According to DFT-r2SCAN, AlNiCo₃Fe₂Si (R3m) has a theoretical density of 7.37 g/cm^3, an E_hull (compound itself excluded from the hull) of 45 meV atom⁻¹, an energy of cohesion of 4.94 eV atom⁻¹ and a total density of states (TDOS) at EF of 0.69 per eV per atom.

According to linear response in r2SCAN, AlB2-type ScB2 (P6/mmm) has an electron-phonon coupling parameter λel-ph of 0.32.

At the r2SCAN+rVV10 level, ScHf3S6 (C2/m) shows a cell volume per atom of 19.9 Å^3/atom.

At the DFT-r2SCAN level, a (112̄0) slab of Ga₂ZnON₂ (P3m1) shows a γ_surf of 1.75 J/m2.

At the HSE06 with independent particles, at long wavelengths level, Ba2CaZn2As2F4 (I4/mmm) (wavelength: 193) shows an independent-particle refractive index n(λ → ∞) from the HSE06 band structure of 2.41 and a zero-frequency IPA birefringence from the HSE06 band structure of 0.163.

According to DFT-r2SCAN, the (211) surface of FeIr8 (I4/mmm) has a WF of 4.98 eV.

According to DFT-HSE06, CuSiB₆ (Cmce) has a cell volume per atom of 8.9 Å^3/atom.

At the r2SCAN+rVV10 level, LiBC (P63/mmc) (temperature: 300) shows a lattice thermal conductivity along [001] at 300 K obtained by solving the BTE with r2SCAN force constants of 27.84 W m⁻¹ K⁻¹.

According to HSEsol, Cs2Te2S (Pnma) has a net spin moment of 0.00 μ_B/atom.

At the DFT-r2SCAN level, Zn3Mn3GeReN8 (R3m) shows a ΔEf of -0.29 eV atom⁻¹.

At the r2SCAN+rVV10 level, ordered Ge₀.₅Si₀.₅Se₂ (I4̄) (temperature: 300) shows a lattice thermal conductivity along the most conductive direction at 300 K (BTE, r2SCAN) of 5.83 W m⁻¹ K⁻¹, a directionally averaged lattice thermal conductivity κl at 300 K for a monoisotopic composition (Peierls–Boltzmann equation, r2SCAN) of 4.69 W m⁻¹ K⁻¹, a four-phonon contribution to the total scattering rate of heat-carrying phonons at 300 K (BTE, r2SCAN) of 10.3 %, a phonon mean free path at 50% cumulative lattice thermal conductivity at 300 K (BTE, r2SCAN) of 35.7 nm, a r2SCAN-BTE κl ∥ a at 300 K of 3.89 W m⁻¹ K⁻¹ and a component of the lattice thermal conductivity tensor along b at 300 K (DFT-r2SCAN, BTE) of 3.89 W m⁻¹ K⁻¹.

At the DFT-r2SCAN level, TiPt5Cd2 (P4/mmm) shows a theoretical density of 16.18 g/cm^3, an energy of cohesion of 5.05 eV atom⁻¹ and a total density of states (TDOS) at EF of 0.268 per eV per atom.

According to r2SCAN, Reuss's bound at 300 K, NiCoTaTi (F4̄3m) has a Reuss bulk modulus KR at 300 K (r2SCAN) of 185.0 GPa.

In the lab, Y4Ba3O9 (R3) shows a band gap of 5.59 eV (powder, diffuse reflectance). According to DFT-r2SCAN, Y₄Ba₃O₉ (R3) has a calculated band gap of 4.24 eV.

According to DFT-HSE06, Y₃Si₆N₁₁ (P4bm) has a calculated smallest valence-to-conduction band separation at the same k-point of 4.34 eV.

According to Boltzmann equation in r2SCAN+U, NiZnO₂ (P4/mmm) (temperature: 300) (remark: without scattering by spins) has an average lattice thermal conductivity at 300 K (r2SCAN+U) of 19.8 W m⁻¹ K⁻¹, a smallest principal value of the lattice thermal conductivity tensor at 300 K from the Boltzmann transport equation with r²SCAN+U of 18.59 W m⁻¹ K⁻¹ and a r2SCAN+U Boltzmann-transport phonon thermal conductivity anisotropy factor (highest/lowest direction) at T = 300 K of 1.10.